r2SCAN meta-GGA gives GdIn7Se19S in P2_1, No. 4 an enthalpy of formation of -0.56 eV/atom.

r2SCAN meta-GGA gives La2MgSi2 in Cmmm, No. 65 an enthalpy of formation of -0.65 eV/atom.

r2SCAN meta-GGA predicts that Sc5Pd4Pt5ZnSn4 in R3m has an enthalpy of formation of -0.95 eV/atom.

r2SCAN meta-GGA gives L12 YPt3 in Pm-3m, No. 221 an enthalpy of formation of -1.06 eV/atom. Measurements on YPt3 (Pm-3m) find a formation enthalpy of -347.6 kJ/mol, or -0.9007 eV/atom (direct synthesis calorimetry).